Computed values

Compound & Symmetry & Case & Theory & Remark & V/N [Å^3/atom] & lab value \\
\hline
HfV & P6̄m2, hexagonal & under 10 GPa & GGA-PBEsol & - & 16.6 & - \\
CoMo & Pm3̄m, cubic & - & GGA-PBE & not the ground state & 13.5 & - \\
cubic BaNbO₃ & - & - & MACE-MPA-0 (machine-learned potential) & - & 14.3 & volume = 13.18 Å³/atom (diffraction) \\
rock-salt silver chloride & Fm3̄m, cubic & - & SevenNet-0 (machine-learned potential) & - & 22.2 & volume = 21.33 Å³/atom (diffraction) \\
ZrTi3O8 & P1 & - & rigid-ion Morse (force field) & doubtful & 12.2 & - \\
monoclinic sodium carbonate & - & +1.2% (001) biaxial strain & MACE-MPA-0 (machine-learned potential) & - & 12.4 & unstrained Na2CO3 (C2/m): volume = 11.52 Å³/atom (diffraction) \\
In4GaAsSb4 & R-3m & at 0.5 GPa & r²SCAN & - & 26.0 & - \\
Re₂MoO₉ & P4/mmm, tetragonal & - & GGA-PBE & - & 13.7 & - \\
Bi₂Cd & I4/mmm, tetragonal & - & r2SCAN+rVV10 & - & 28.2 & - \\
Fe3SeO6 & R3 & - & PET-OMat-S (machine-learned potential) & - & 11.3 & - \\
Ti₂TaW₃ & P3m1, trigonal & +0.8% (0001) biaxial strain & r²SCAN & - & 16.5 & - \\
CuRuCoNi & F-43m & - & PBE+rVV10L & - & 12.1 & - \\
SrCaRu₂O₆ & I4̄2m, tetragonal & uniaxial strain ε = -1.5% along [100] & GGA-PBE & - & 12.0 & - \\
PtAg₃ & Cmmm, orthorhombic & - & PET-OMat-S (machine-learned potential) & - & 17.1 & - \\
Pd₅NiGeSi₂ & Amm2, orthorhombic & - & BLYP & - & 15.3 & - \\
orthorhombic La₂TiO₅ & - & - & PET-OMat-S (machine-learned potential) & - & 15.7 & volume = 15.32 Å³/atom (diffraction) \\
RuFeSi₄ & R3̄m, rhombohedral & - & revPBE & - & 14.3 & - \\
Na₃LiCl₄ & P4̄3m, cubic & - & MACE-MPA-0 (machine-learned potential) & - & 28.4 & - \\
HgPSe₂ & R3̄m, rhombohedral & - & GGA-PBE & - & 22.4 & - \\
Ga₂AlN₃ & Imm2, orthorhombic & - & MACE-MPA-0 (machine-learned potential) & - & 11.3 & - \\
KBaTiBiO₆ & F4̄3m, cubic & under 12 GPa & PBE+U & - & 13.0 & - \\
PdCo & R-3m & - & PET-OMat-S (machine-learned potential) & not the ground state & 13.4 & - \\
TaNbN & Cm & +1.6% uniaxial strain along [100] & GGA-PBE & - & 13.6 & - \\
ZrTi₂Nb₂N₅ & R3m, rhombohedral & uniaxial strain ε = -2.4% along [0001] & PET-MAD-S 1.6 (machine-learned potential) & - & 10.5 & - \\
rock-salt InN & Fm-3m & - & GGA-PBE & - & 12.9 & InN (P63mc): volume = 15.39 Å³/atom (diffraction) \\
vanadium dioxide(R) & - & initial space group P21/c & SevenNet-l3i5 (machine-learned potential) & doubtful: it relaxed to a cell whose proportions differ from the given one's by over 8% & 10.3 & volume = 9.77 Å³/atom (diffraction) \\
gamma-Nb₄N₃ & I4/mmm, tetragonal & -2.4% (001) biaxial strain & PET-OMat-S (machine-learned potential) & - & 11.8 & - \\
MgZnI₄ & P2/m, monoclinic & - & MACE-MPA-0+D3(BJ) (machine-learned potential) & - & 32.5 & - \\
tin disulfide & I4/m, tetragonal & uniaxial strain ε = +0.75% along [001] & DFT-LDA & - & 26.5 & - \\
LaNiZn₂ & Cmmm, orthorhombic & uniaxial strain ε = +3.6% along [010] & GGA-PBEsol & - & 18.9 & - \\
GaAlO₃ & R3c, rhombohedral & +0.75% (0001) biaxial strain & PET-OMat-S+D3(BJ) (machine-learned potential) & - & 9.3 & - \\
Li8HfO6 & R-3 & - & GGA-PBE & - & 9.0 & - \\